According to r2SCAN-L, MoLi2NaO4 in No. 113 has a calculated band gap Eg of 0.0 eV.
At the WC level, ZnNaRb2F6 in No. 139 (on the lattice of K2NaZnF6) shows a calculated band gap Eg of 0.0 eV.
At the r²SCAN level, ordered Ta0.25Nb0.75N in No. 11 (at 6 GPa) shows a calculated band gap Eg of 0.0 eV.
At the PBEsol+D3(BJ) level, cadmium germanium nitride in No. 122 shows a calculated band gap Eg of 0.8 eV.
According to TASK, Sc2S2Te in No. 71 has a calculated band gap Eg of 1.6 eV.
According to r2SCAN+SOC, ScVTa2O8 in P2 (-3% biaxial strain in the (001) plane) has a calculated band gap Eg of 0.6 eV.
According to DFT-LDA, TiZr2S5Se in Cm (-2.25% biaxial strain in the (001) plane, other dimensions held) (remark: doubtful: the gap is so narrow that the bands may be crossed or inverted) has a calculated band gap Eg of 0.1 eV.
According to HSE, CdAu5 in No. 189 has a calculated band gap Eg of 0.0 eV.
At the RS-DDH level, C2H4O2SSe in Pc shows a calculated band gap Eg of 5.6 eV.
At the HLE16 level, HgBe2Zn2STe4 in P1 shows a calculated band gap Eg of 2.1 eV.
At the r2SCAN+rVV10 level, WCo5Si4 in No. 123 shows a calculated band gap Eg of 0.0 eV.
At the vdW-DF3-opt1 level, Rb2WClI2Br3 in Fmm2 shows a calculated band gap Eg of 0.0 eV.
At the GW (G₀W₀@HSE06) level, beta-indium monoselenide (-2% uniaxial strain along [0001]) shows a calculated band gap Eg of 1.4 eV. As measured, unstrained InSe (P63/mmc) has a band gap of 1.34 eV (12 K, photoluminescence).
At the HSE level, NaInSe2 in I-42d shows a calculated band gap Eg of 2.4 eV.
According to PBEsol+DMFT, Co2Nb in No. 194 (-1.5% uniaxial strain along [0001]) has a calculated band gap Eg of 0.0 eV. When unstrained Co2Nb (MgCu2 type, Fd-3m) is measured, the band gap is 0 eV (a metal, no gap).
According to mBJ, CaAuAgO2 in No. 15 has a calculated band gap Eg of 2.0 eV.